Computed values

According to r2SCAN+D3(BJ), AsN2F5 (Immm, #71) has a softest optical mode frequency at q = 0 (negative if unstable) of -83.78 cm-1.
According to PET-OMAD-S (machine-learned potential), LaRuSn3 (I4mm, #107) has a compression modulus of 81 GPa.
According to DFT-HSE06, Zr2S (P-3m1, #164) (remark: without LO-TO splitting) has a highest optical phonon frequency at Γ of 372 cm-1.
At the DFT-r2SCAN level, Ca2PtSe (R-3m, #166) shows a crystal density of 5.771 g/cc, an average nearest-neighbour interatomic distance of 2.940 Å, an a of 4.141 Å, a unit-cell parameter c of 20.59 Å and a ⟨d⟩ from the Ca site to its 6 NNs of 2.943 Å.
At the DFT-PBEsol level, marcasite iron disulfide (Pnnm, #58) (pressure: 2 GPa) shows a ΘD (elastic) of 735.9 K. Experimentally, FeS2 (phase not stated) at ambient pressure has a Debye temperature of 630 K (calorimetric, fit at T near theta/2).
According to DFT-PBEsol, MoNi2P2 (P-3m1) (remark: doubtful: the average over energy may be far from the value at the Fermi level itself, and can even change the other way) has a density of states within about 0.2 eV of the Fermi energy of 0.344 states/eV per atom.
According to MACE-MPA-0 (machine-learned potential), elpasolite cesium silver bismuth chloride (-1.6% (001) biaxial strain) has a cell volume per atom of 32.9 Å³ per atom. Measurements on unstrained Cs2AgBiCl6 (Fm-3m) find a volume of 31.43 Å³/atom (293 K, diffraction).
At the DFT-PBEsol level, GaB3As3Sb (P3m1, #156) shows an arithmetic mean of the Voigt and Reuss shear moduli of 73.52 GPa, a modulus of elasticity (Hill average) of 178.5 GPa, a stiffness matrix element C11 of 198.9 GPa, a stiffness matrix element C12 of 63.41 GPa, a stiffness matrix element C13 of 35.44 GPa and a stiffness matrix element C33 of 273.6 GPa.